{"formula": "copper dialuminide", "sg": "I4/mcm, no. 140", "case": "In-for-Al substitution (In_Al)", "xc": "LAK + defect scattering theory", "remark": "not checked against measurements", "direction-averaged residual resistivity per atomic percent in the dilute limit [μΩ cm per at.%]": 0.563}
{"formula": "amorphous InGaZnO_x (In/Ga/Zn molar ratio 4/1/1)", "case": "In atom (bonded to 5 O; to 6 O without the defect; 2.82 Å from the defect) at an O vacancy (charge +2; the missing O was bonded to 3 In and 1 Ga; nearest metals In at 2.2 Å, In at 2.4 Å, Ga at 2.6 Å, In at 2.8 Å and In at 3.8 Å)", "xc": "r2SCAN meta-GGA", "remark": "not checked against measurements; a learned potential made the glass; without the cell's charged background, about 0.2 eV higher per unit of positive charge; with the core hole its sign may differ", "initial-state In 1s core-level shift (CLS) from the mean In binding energy in the defect-free film [eV]": 0.23, "initial-state contribution to the In 1s binding energy shift, referenced to the same atom with no defect present [eV]": -0.10}
{"formula": "amorphous InGaZnO_x (In/Ga/Zn molar ratio 1/3/6)", "case": "O atom (bonded to 1 Ga and 3 Zn; 2.74 Å from the defect) at an O vacancy holding one H (charge -1; as H on metal; the missing O was bonded to 1 Ga and 2 Zn; nearest metals Ga at 1.5 Å, Zn at 1.7 Å, Zn at 1.8 Å, Zn at 2.7 Å and Ga at 3.3 Å)", "xc": "HSE06 on r²SCAN geometries", "remark": "such values missed their lab check; a learned potential made the glass; metals trap two of the electrons, and in HSE06 such forms are almost never as stable as charge +1", "electric quadrupole coupling constant C_Q of the O-17 nucleus [MHz]": 2.33}
{"formula": "AB-type thermal ALD process for Mo₃Si on Si-terminated Mo₃Si(110) (A = Mo(N(CH₃)₂)4, B = SiH₃Cl)", "case": "doses: 10 Pa for 2 s then 100 Pa for 10 s, with 5 s purges", "xc": "a mean-field microkinetic model on optB88-vdW//rev-vdW-DF2 (worse than guessing on published processes)", "remark": "this model missed its lab check; growth from the precursor alone may be false; the model has no sink for the precursor's carbon, so any that stays limits growth; some by-products' volatility is assumed; saturation is unsure, as dense layers rebuild the surface; no growth of Mo3Si, with solid SiC favoured; that may be false, as this functional puts deposition too far uphill; the precursor alone deposits more if its residues can form a compound; not yet steady", "net Mo GPC at 100 °C [atoms/nm²]": 0.048, "net Si GPC at 100 °C [atoms/nm²]": 0.096}
{"formula": "HfO₂ in space group Pca2₁ (No. 29)", "case": "epitaxial constraint: polar phase (011), biaxial strain +2%, orientation chosen by lowest energy for this phase", "xc": "r²SCAN+rVV10", "cell volume normalised by the number of cation sites [Å3]": 33.91, "mean biaxial stress (tension positive) [GPa]": 7.2}
{"formula": "α-AlF3", "sg": "R-3c", "case": "Co on Al's site", "xc": "r²SCAN with HSE06 band edges", "remark": "a further charge may be stable; this method missed its lab check", "most positive stable charge state [e]": 1, "lowest stable net charge [e]": -1}
{"formula": "single gas-phase pair of neutral Be and Sb atoms", "case": "spin-polarized (unrestricted), lowest state found", "xc": "scalar-relativistic r²SCAN", "N↑ − N↓ at 0.9 Å separation": 1, "N↑ − N↓ at 1 Å separation": 1, "N↑ − N↓ at 1.1 Å separation": 1, "N↑ − N↓ at 1.2 Å separation": 1, "N↑ − N↓ at 1.3 Å separation": 1, "N↑ − N↓ at 1.4 Å separation": 1}
{"formula": "vacuum-separated ZrO₂ (101) slab containing 6 cation planes and constructed from the tetragonal structure (space group P42/nmc)", "case": "indexed on a 3.6 × 3.6 × 5.2 Å cell, bare, doped with 1 Al for Zr and 1 interstitial H per 45 Å² cell, dopants in the outermost cation layer", "xc": "r²SCAN on r²SCAN+rVV10 geometries", "remark": "not checked against measurements", "ΔE_sol(Al) (corundum + H₂O in, monoclinic ZrO₂ out) [eV per Al]": -0.330, "change in E_vac(dopant side) − E_vac(far side) due to doping [eV]": -0.45}
{"formula": "amorphous Si3N4 with 4.3 NH2 and 4.3 NH per nm²", "case": "bis(ethylcyclopentadienyl)ruthenium adsorbed on a full inhibitor layer of HCOOH (bound by HCOOH + NH2* → CHO2* + NH3; 4.3 per nm²), 1.16 nm² cell", "xc": "transition-state theory on HSE06-D3(BJ)//r²SCAN+rVV10", "remark": "not checked against measurements; one patch of a glass that a learned potential made; the slab has a lower form; with estimated vibrations", "kB T² d ln k_des/dT for molecular desorption at 250 °C [eV]": 1.06, "log10(k_des/s⁻¹) for molecular desorption at 150 °C": 5.6, "log10(k_des/s⁻¹) for molecular desorption at 250 °C": 8.1, "log10(k_des/s⁻¹) for molecular desorption at 350 °C": 9.7}
{"formula": "Si(110) covered with hydrogen except at the reacting site", "case": "band of the Si-H stretch of SiH bonded to three Si (one mode per cell) at the reacting site after the step GeH4(g) → GeH3* + H* (at two bonded surface atoms (bare Si and bare Si)), slab model with a cell area of 1.3 nm²", "xc": "r²SCAN+rVV10", "remark": "the product may have lower forms", "ω_harm [cm^-1]": 2143, "anharmonic vibrational frequency in the Morse approximation [cm^-1]": 2063, "harmonic vibrational frequency upon H-to-D isotopic substitution [cm^-1]": 1541}
{"formula": "wurtzite GaN", "sg": "P63mc", "case": "Zn on Ga's site, charge 0, spin 1/2, about Cs symmetry, nucleus: Ga with 4 N at 1.93 to 1.95 Å, 1.94 Å from the atom with the most spin, mean of 2 alike", "xc": "PBEsol on HSE06 geometries", "remark": "the isotropic part lacks core polarization", "isotropic hyperfine parameter a(⁶⁹Ga) [MHz]": -39.4, "axial hyperfine coupling constant b of ⁶⁹Ga (with A∥ = a + 2b) [MHz]": 1.70}
{"formula": "uncovered (0001) face of cobalt", "case": "Cl atom (in Cl3Mo; bonded to Mo, and to Co of the surface; one of 2 alike) of the adsorbed product of the step MoCl4* → MoCl3* + Cl* (earlier: MoCl5 dissociates at its bond to Cl), coverage 1.19 × 10¹⁴ cm⁻²", "xc": "PBEsol ΔSCF on r²SCAN+rVV10 geometries", "remark": "its lab check passed, but had no case like this; the product may have lower forms", "Cl 2p3/2 core-level binding energy (CLBE, Fermi-level reference, aligned to one measured peak) [eV]": 198.61}
{"formula": "amorphous TiO₂ with 4.1 OH/nm²", "case": "MoCl5 adsorbed on a full inhibitor layer of acetylacetone (enol) (bound by Hacac + OH* → C5H7O2* + H2O; 2.0 per nm²), less one molecule per cell,, 1.46 nm² periodic slab model", "xc": "HSE06-D3(BJ)//r²SCAN+rVV10", "remark": "not checked against measurements; one patch of a glass that a learned potential made", "molecular E_ads, negative for exothermic adsorption [eV]": -1.37}
{"formula": "AlB2-type ScB2", "sg": "P6/mmm", "xc": "r2SCAN meta-GGA", "cell parameter a [Å]": 3.1422, "c-axis length [Å]": 3.5261, "measured": "a = 3.15, c = 3.52 Å (diffraction)"}
{"formula": "unimolecular gas-phase decomposition of Bi(NH₂) to Bi + NH₂", "xc": "CCSD(T)//ωB97X-D3(BJ)", "remark": "not checked against measurements", "dissociation energy at 0 K [eV]": 1.92}
{"formula": "tantalum carbide", "sg": "Fm3̄m, no. 225", "case": "one F atom captured by the C monovacancy, F coordination: 6 Ta + 12 C, incl. E_f of the C vacancy, μ_F from F₂(g), μ_C from elemental C", "xc": "PBEsol on rescaled r²SCAN geometries", "remark": "not checked against measurements", "solution energy without ZPE correction [eV]": -1.36, "E_sol incl. r2SCAN ZPE [eV]": -1.36}
{"formula": "uncovered (110) face of molybdenum", "case": "O atom (bonded to Ru) of intact adsorbed RuO4, coverage 0.89 × 10¹⁴ cm⁻²", "xc": "PBEsol ΔSCF on r²SCAN+rVV10 geometries", "remark": "its lab check passed, but had no case like this; partly dissociated, with a bond stretched by over 18%; at best metastable, as a reacted form is lower; a charge-transfer final state, so the main line may lie higher", "O 1s core-level binding energy (CLBE, Fermi-level reference, aligned to one measured peak) [eV]": 530.17}
{"formula": "amorphous Al₂O₃ with 7.2 OH/nm²", "case": "reaction Mo(cht)(CO)3 → Mo(cht)(CO)2* + CO (Mo(cht)(CO)3 = tricarbonyl(cycloheptatriene)molybdenum) at a full inhibitor layer of aniline (bound by aniline + OH* → C6H6N* + H2O; 4.5 per nm²), less one molecule per cell,, 1.11 nm² slab cell, gas phase at 10 Pa", "xc": "transition-state theory on optB88-vdW//r²SCAN+rVV10", "remark": "not checked against measurements; from a constrained structure, not a true saddle; one patch of a glass that a learned potential made; the final products' energy is unknown; the slab has a lower form; with estimated vibrations", "log10 of the net rate per site in s⁻¹ at 150 °C, ignoring competing reactions": -49.8, "log10 of the net rate per site in s⁻¹ at 250 °C, ignoring competing reactions": -40.7, "log10 of the net rate per site in s⁻¹ at 350 °C, ignoring competing reactions": -34.5}
{"formula": "the gas-phase reaction Si(CH3)3(N(CH3)2) + SiCl(OSiH3)3 → SiCl(CH3)3 + Si(OSiH3)3(N(CH3)2)", "case": "second reactant: a molecular model of a chloride; surface modeled: silica", "xc": "ωB97M-V//ωB97X-D3(BJ)", "remark": "not checked against measurements", "ΔH_rxn at 298 K [kJ/mol]": -30.4, "free enthalpy of reaction ΔrG at 100 °C and 1 bar [kJ/mol]": -23.4, "free enthalpy of reaction ΔrG at 200 °C and 1 bar [kJ/mol]": -22.1, "free enthalpy of reaction ΔrG at 300 °C and 1 bar [kJ/mol]": -20.8, "free enthalpy of reaction ΔrG at 400 °C and 1 bar [kJ/mol]": -19.7}
{"formula": "gas-phase electron-impact dissociative ionization AlH(SH) + e⁻ → SH⁺ + AlH + 2e⁻", "xc": "B2GP-PLYP-D3(BJ)//ωB97X-D3(BJ)", "remark": "not checked against measurements", "reaction threshold energy from thermochemistry at 0 K [eV]": 12.93}
{"formula": "diamond (carbon)", "case": "N–H complex (N_C–Hᵢ), charge 0, C3v symmetry, local vibrational mode: the 2nd highest of 2, a bend or wag of H across its bonds to C and N, 2-fold degenerate", "xc": "PBEsol at r²SCAN's lattice", "harmonic vibrational wavenumber [cm^-1]": 1391}
{"formula": "reaction Mo((CH3)3CN)2(N(CH3)2)* → Mo((CH3)3CN)2* + N(CH3)2* on Si-terminated hexagonal MoSi2(10-11)", "xc": "r²SCAN+rVV10//rev-vdW-DF2", "remark": "the same calculation in rev-vdW-DF2 missed its lab check", "Ea from the adsorbed reactant [eV]": 0.49}
{"formula": "amorphous Si:H at 10 at.% H concentration (cell composition H₁₂Si₁₀₈)", "case": "reaction Si-H + H2O → Si-OH + H2 of one molecule with one Si-H bond, lowest of all such bonds tested", "xc": "r²SCAN+rVV10", "remark": "this method missed its lab check on reaction energies; a learned potential made the glass; some cells of the glass have a lower form", "reaction energy E_rxn (w.r.t. the isolated molecule and bare glass, by-product outgassed, negative if downhill) [eV]": -0.78}
{"formula": "bond-breaking step that turns adsorbed CH₃CH(CH₃)CH₃ into adsorbed CH₃CH(CH₂)CH₃ plus hydrogen adatom on Al/Ir-terminated IrAl(110)", "xc": "r²SCAN+rVV10//rev-vdW-DF2", "remark": "not checked against measurements", "ΔrE for separately adsorbed species [eV]": -0.01}
{"formula": "amorphous SiO₂ with 4.1 OH/nm²", "case": "reaction Ru(tmm)(CO)3 → Ru(tmm)(CO)2* + CO (Ru(tmm)(CO)3 = tricarbonyl(trimethylenemethane)ruthenium) at a full inhibitor layer of tris(dimethylamino)(methyl)silane (bound by SiMe(NMe2)3 + H* → SiC5H15N2* + C2H7N; 1.4 per nm²), less one molecule per cell,, 1.45 nm² slab cell, gas phase at 10 Pa", "xc": "transition-state theory on HSE06-D3(BJ)//r²SCAN+rVV10", "remark": "not checked against measurements; an unconfirmed saddle; one patch of a glass that a learned potential made; the slab has a lower form; with estimated vibrations", "lg(k/s⁻¹) for the reaction starting from the adsorbed state, 250 °C": -5.9}
{"formula": "gas-phase dissociative ionization e⁻ + EtOH → CH2OH⁺ + CH3 + 2 e⁻", "case": "parent molecule: ethanol", "xc": "ωB97M-V//ωB97X-D3(BJ)", "reaction threshold energy from thermochemistry at 0 K [eV]": 11.15}
{"formula": "Ge–O bond cleavage in Ge(OGeH₃)(OH)₂-OGeH₃ (a cluster model of GeO₂) by HF in aqueous solution", "case": "3 additional explicit water molecules, 1 M etchant, associative mechanism", "xc": "ωB97M-V/SMD//B3LYP-D4", "remark": "this method missed its lab check; the change with temperature is unreliable", "activation free energy at 80 °C (largest rise from the reactants or any earlier minimum) [kJ/mol]": 53.9, "common logarithm of the transition-state theory (TST) rate per bond per second in 1 molar etchant at 80 °C": 4.9}
{"formula": "single gas-phase pair of neutral Mg and Nb atoms", "case": "ΔE = E_pair − ΣE_atom, lowest electronic state identified", "xc": "scalar-relativistic ωB97M-V", "remark": "not checked against measurements", "interaction potential at an internuclear distance of 0.5 Å [eV]": 997.9, "interaction potential at an internuclear distance of 0.6 Å [eV]": 553.2, "interaction potential at an internuclear distance of 0.7 Å [eV]": 328.7, "interaction potential at an internuclear distance of 0.8 Å [eV]": 210.5, "interaction potential at an internuclear distance of 0.9 Å [eV]": 142.1, "interaction potential at an internuclear distance of 1 Å [eV]": 97.51}
{"formula": "wurtzite AlN with 25% In on the cation sublattice, the In atoms occupying only every other basal plane", "case": "fully relaxed Al₃₆In₁₂N₄₈ supercell, single-domain", "xc": "DFT-LDA", "remark": "not checked against measurements", "second-order elastic constant C11 [GPa]": 332, "second-order elastic constant C12 [GPa]": 132, "second-order elastic constant C13 [GPa]": 108, "second-order elastic constant C33 [GPa]": 356, "second-order elastic constant C44 [GPa]": 87}
{"formula": "amorphous Ga₂O₃", "case": "O atom (bonded to 3 Ga; 3.63 Å from the defect) at an O vacancy (charge +2; the missing O was bonded to 3 Ga; nearest metals Ga at 2.2 Å, Ga at 2.4 Å, Ga at 2.7 Å, Ga at 3.4 Å and Ga at 3.5 Å)", "xc": "r2SCAN meta-GGA", "remark": "not checked against measurements; a learned potential made the glass; without the cell's charged background, about 0.2 eV higher per unit of positive charge; with the core hole its sign may differ", "initial-state O 1s core-level shift (CLS) from the mean O binding energy in the defect-free film [eV]": 0.07, "initial-state contribution to the O 1s binding energy shift, referenced to the same atom with no defect present [eV]": 0.11}
{"formula": "the gas-phase ion-pair formation e⁻ + Y(OH)3 → Y(OH)2⁺ + OH⁻ + e⁻", "xc": "PBE0-D3(BJ)//ωB97X-D3(BJ)", "remark": "not checked against measurements", "reaction threshold energy from thermochemistry at 0 K [eV]": 9.17}
{"formula": "gas-phase reaction TaI5 → TaI4 + I", "xc": "a collision-limit estimate on ωB97M(2)//PBE0-D3(BJ)", "remark": "not checked against measurements", "log10 of the upper limit to the high-pressure-limit rate constant (s⁻¹) at 200 °C": -3.5, "log10 of the upper limit to the high-pressure-limit rate constant (s⁻¹) at 300 °C": 0.0, "log10 of the upper limit to the high-pressure-limit rate constant (s⁻¹) at 400 °C": 2.6}